Computed values

CaSn2F6 (P-1) / GGA-PBE / magnetic moment: 0.00 μB/atom
B2O3 (I2_13, cubic) / GGA-PBE / computed band gap: 6.03 eV [measured: B2O3 (α, hexagonal, P3121): band gap 9.0 eV]
Rb2BaBr4 (I-42d, tetragonal) / r2SCAN+rVV10 / volume: 35.1 Å³/atom
Ti2CP (P63/mmc) / GGA-PBE / magnetic moment: 0.00 μB/atom
Na2TlAs (Fm-3m, cubic) / HSE / computed band gap: 0.44 eV
HfTaBe4C4 (P-3m1, trigonal) / r²SCAN / magnetic moment: 0.00 μB/atom
NbNi2Be2 (I4/mmm, tetragonal) / r²SCAN / magnetic moment: 0.00 μB/atom
BaAl2Sb2O7 (R32) / r2SCANh / formation energy: -2.56 eV/atom
KTaF6 (P4_2/mcm, tetragonal) / r²SCAN / electronic permittivity by r2SCAN: 2.03
PaGe3 (Pm-3m, cubic) / r²SCAN / magnetic moment: 0.00 μB/atom
TbZn2 (Imma) / GGA-PBE / density: 7.91 g/cm³ / energy above competing phases: -40 meV/atom / states at Fermi level: 0.70 per eV per atom
wurtzite GaAs (P63mc) / HSE / computed band gap: 1.35 eV [measured: GaAs (zincblende, F-43m): band gap 1.42 eV (298 K)]
LiFeF4 (Cmmm) / PBE0 / magnetic moment: 0.00 μB/atom
Li3Lu3C2Cl4 (P-3m1, trigonal) / r²SCAN / formation energy: -1.60 eV/atom
TiMnGe (P-62m) / r²SCAN / largest atomic moment: 3.37 μB / magnetisation: 0.66 T / size of the spin polarisation at Fermi level: 23 % / lead of parallel spins over the best other order: 59 meV per magnetic atom
Fe5Al4 (I4/mmm) / r²SCAN / density: 5.65 g/cm³ / cohesive energy: 4.37 eV/atom / states at Fermi level: 0.524 per eV per atom
FeTe (P4_2/mmc, tetragonal) / r²SCAN / lead of parallel spins over the best other order: -103 meV per magnetic atom
N2S3O2 (C2/c, monoclinic) / r2SCAN+D4 / density: 2.16 g/cm³ / energy above competing phases: 313 meV/atom
SrLaGaO4 (I4mm, tetragonal) / r2SCAN+rVV10 / computed band gap: 3.69 eV
Cs2Mn7As4Te2 (Fmm2) / r2SCAN+rVV10 / computed least direct gap: 0.65 eV
Sr7Cr2H2O9 (Immm, orthorhombic) / r2SCAN+U+rVV10 / magnetic moment: 0.00 μB/atom
CaMo2O4 (I4_1/amd, tetragonal) / r2SCAN+U / volume: 12.8 Å³/atom
LaY3P4 (C2/m, monoclinic) / r2SCAN+rVV10 / magnetic moment: 0.00 μB/atom
Fe3Sc3Ga2Se12 (P6_3, hexagonal) / r²SCAN / formation energy: -0.98 eV/atom
Ba2MgBr6 (Fm-3m) / GGA-PBE / volume: 31.3 Å³/atom
Li2CdSiS4 (Pmn2_1, orthorhombic) / DD-r2SCANH with spin-orbit coupling / computed band gap: 4.85 eV [measured: band gap 3.76 eV (orthorhombic)]
TaOsGa2 (Cmcm, orthorhombic) / r²SCAN / volume: 15.6 Å³/atom
AgCoF3 (R-3c, rhombohedral) / r2SCAN+U / density: 5.92 g/cm³
ZnNi4O5 (R3m, rhombohedral) / r2SCAN+U / computed band gap: 0.00 eV
CoF2 (P-3m1, trigonal) / r²SCAN / largest atomic moment: 2.62 μB / magnetisation: 0.51 T / lead of parallel spins over the best other order: -17 meV per magnetic atom [measured: CoF2 (P42/mnm): ordered moment 2.57 μB (for Co, at a low temperature)]
Fe3PdN (Pm-3m) / GGA-PBE / largest atomic moment: 2.42 μB / magnetisation: 1.68 T / size of the spin polarisation at Fermi level: 68 % / lead of parallel spins over the best other order: 98 meV per magnetic atom
Cu2MoI2Cl3 (Amm2) / HSE / band gap by HSE06: 1.43 eV